With PBEsol, we obtain for ordered MgCuAs<sub>0.75</sub>P<sub>0.25</sub> [I4mm, no. 107] a V/N of 15.9 A^3/atom.
With WC, we obtain for B1 strontium sulfide a V/N of 26.9 A^3/atom. In the lab, SrS (Fm-3m) shows a volume of 27.14 Å³/atom (diffraction).